Simulation summary

cubic Gd₃YNi₄Sb₄ (space group P4̄3m, no. 215) (pressure: 12 GPa) was studied in HSEsol, where its net magnetization equals 1.8 μ_B/atom.
As measured, CdSO4 (Pmn21) at ambient pressure has a volume of 12.12 Å³/atom (diffraction). Within DFT (PBEsol), cubic CdSO₄ (space group F4̄3m, no. 216) (pressure: 1.5 GPa) is found to have a mean atomic volume of 23 Å3/atom.
Within DFT-LDA, a nanosheet of ZnBi₂Te₄ is found to have a directional harmonic mean hole mass ⟨1/mh*⟩⁻¹ of 0.351 m0.
hexagonal InMnO₃ (space group P6₃/mmc, no. 194) (magnetic ordering: ferromagnetic) was studied in DFT (PBE), where its net magnetization equals 0.8 μ_B/atom.
As measured, SiC (R3m) has a volume of 10.33 Å³/atom (diffraction). orthorhombic SiC (space group Imm2, no. 44) was studied in PET-OMat-S (machine-learned potential), where its mean atomic volume equals 11 Å3/atom.
trigonal Cu₂BrI (space group P3m1, no. 156) (in the unit cell of Cu₂ClI) was studied in DFT (PBEsol), where its calculated direct gap Eg,dir equals 0.659 eV.
rhombohedral Fe₂Pt₃ (space group R3̄m, no. 166) (ferromagnetic (112̄0) planes stacked antiferromagnetically) was studied in r²SCAN+rVV10 (remark: doubtful: it includes the strain energy of another functional's geometry), where its energy relative to the ferromagnetically initialized state equals 135.7 meV per Fe atom.
Within GFN1-xTB (tight binding), 4H-Ge (space group P6₃/mmc, no. 194) (+2.25% biaxial strain parallel to (101̄0), zero out-of-plane strain) is found to have a min. optical phonon freq. at Γ (imag. as negative) of 42.97 cm^-1.